Computed values

crystal & space group & case & theory & remark & result & expt. \\
\hline
Co4MoTi & F-43m & - & LDA & - & near-Fermi-level density of states (DOS, window half-width ≈ 0.2 eV) 1.805 states/eV per atom; maximum local spin moment 0.000 μ_B & - \\
AlGaW4C2 & P-6m2 & - & LDA & - & near-Fermi-level density of states (DOS, window half-width ≈ 0.2 eV) 0.555 states/eV per atom & - \\
TiSi & Fm-3m & - & LDA & - & near-Fermi-level density of states (DOS, window half-width ≈ 0.2 eV) 0.289 states/eV per atom; mean Fermi velocity ⟨vF⟩ 3.625 10⁵ m/s & - \\
Sn2GeO2 & I-4m2 & - & PBE+D3(BJ) & doubtful & near-Fermi-level density of states (DOS, window half-width ≈ 0.2 eV) 0.306 states/eV per atom & - \\
Nb2Hf3C5 & R-3m & at 5 GPa & PBEsol & - & near-Fermi-level density of states (DOS, window half-width ≈ 0.2 eV) 0.287 states/eV per atom & - \\
Zn3CuNi2 & P4/mmm & -1% biaxial strain parallel to (110) & RPBE & - & near-Fermi-level density of states (DOS, window half-width ≈ 0.2 eV) 0.424 states/eV per atom; E_strained − E_unstrained 1.886 meV atom⁻¹; direction-averaged in-plane stress σip (positive for tension) -2.263 GPa & - \\
A15 AuZr3 & - & - & LDA & - & near-Fermi-level density of states (DOS, window half-width ≈ 0.2 eV) 1.063 states/eV per atom & - \\
HfLu2Ba & P-6m2 & - & rSCAN & - & near-Fermi-level density of states (DOS, window half-width ≈ 0.2 eV) 0.928 states/eV per atom; mean Fermi velocity ⟨vF⟩ 3.266 10⁵ m/s & - \\
bcc lithium & - & - & LAK & - & near-Fermi-level density of states (DOS, window half-width ≈ 0.2 eV) 0.416 states/eV per atom; mean Fermi velocity ⟨vF⟩ 9.668 10⁵ m/s; free-carrier plasma energy averaged over all directions 7.180 eV; (ρλ)_avg over directions 9.445 10⁻¹⁶ Ω m² & plasma energy 6.4 eV (Drude fit to optical data) \\
Zr2CN & P4/mmm & - & r2SCAN+SOC & - & near-Fermi-level density of states (DOS, window half-width ≈ 0.2 eV) 0.236 states/eV per atom; mean Fermi velocity ⟨vF⟩ 8.543 10⁵ m/s & - \\
NiTiGe2Si2 & C2 & - & PBE & - & near-Fermi-level density of states (DOS, window half-width ≈ 0.2 eV) 0.568 states/eV per atom & - \\
WReS4 & - & sheet & MS2 & doubtful: the cell may not be fully relaxed & near-Fermi-level density of states (DOS, window half-width ≈ 0.2 eV) 0.562 states/eV per atom & - \\
NiPt2Co & P3m1 & +1.5% biaxial strain parallel to (0001) & LDA & - & near-Fermi-level density of states (DOS, window half-width ≈ 0.2 eV) 1.202 states/eV per atom; mean Fermi velocity ⟨vF⟩ 3.044 10⁵ m/s; near-EF spin polarization -63.82 %; maximum local spin moment 1.914 μ_B & - \\
Au2Sc & Fd-3m & - & PBE & - & near-Fermi-level density of states (DOS, window half-width ≈ 0.2 eV) 1.482 states/eV per atom & - \\
AlHf2Be2Sb & P-6m2 & +1.6% biaxial strain parallel to (0001) & PBE & - & near-Fermi-level density of states (DOS, window half-width ≈ 0.2 eV) 0.207 states/eV per atom & - \\
PdPt3Si4 & Pm & +1.2% biaxial strain parallel to (100) & PBEsol & - & near-Fermi-level density of states (DOS, window half-width ≈ 0.2 eV) 0.238 states/eV per atom; E_strained − E_unstrained 3.955 meV atom⁻¹; direction-averaged in-plane stress σip (positive for tension) 3.547 GPa & - \\
δ-tungsten mononitride & - & - & revPBE & - & near-Fermi-level density of states (DOS, window half-width ≈ 0.2 eV) 0.530 states/eV per atom; mean Fermi velocity ⟨vF⟩ 6.862 10⁵ m/s & - \\
cubic double perovskite OsCdBa2O6 & - & at 3 GPa & r²SCAN & - & near-Fermi-level density of states (DOS, window half-width ≈ 0.2 eV) 0.495 states/eV per atom; near-EF spin polarization 100 %; maximum local spin moment 0.888 μ_B & - \\
lanthanum vanadite & R-3c & - & rSCAN & - & near-Fermi-level density of states (DOS, window half-width ≈ 0.2 eV) 0.561 states/eV per atom; near-EF spin polarization 100 %; maximum local spin moment 1.759 μ_B & LaVO3 (phase not stated): ordered moment 1.31 μB (for V, 4.2 K) \\
alpha-CTa2 & - & - & PBEsol & - & near-Fermi-level density of states (DOS, window half-width ≈ 0.2 eV) 0.231 states/eV per atom; mean Fermi velocity ⟨vF⟩ 4.478 10⁵ m/s & - \\
Pt2WSe6 & - & free-standing 2D crystal & PBEsol & doubtful: the average over energy may be far from the value at the Fermi level itself, and can even change the other way & near-Fermi-level density of states (DOS, window half-width ≈ 0.2 eV) 0.660 states/eV per atom & - \\
RuCo & P2/m & - & PBEsol & - & near-Fermi-level density of states (DOS, window half-width ≈ 0.2 eV) 1.406 states/eV per atom; near-EF spin polarization 2.52 %; maximum local spin moment 0.756 μ_B & - \\
TaNbCN & R3m & - & PBE & - & near-Fermi-level density of states (DOS, window half-width ≈ 0.2 eV) 0.294 states/eV per atom; mean Fermi velocity ⟨vF⟩ 7.918 10⁵ m/s & - \\
AlBiLa2O6 & P4/mmm & - & PBE & doubtful & near-Fermi-level density of states (DOS, window half-width ≈ 0.2 eV) 0.249 states/eV per atom & - \\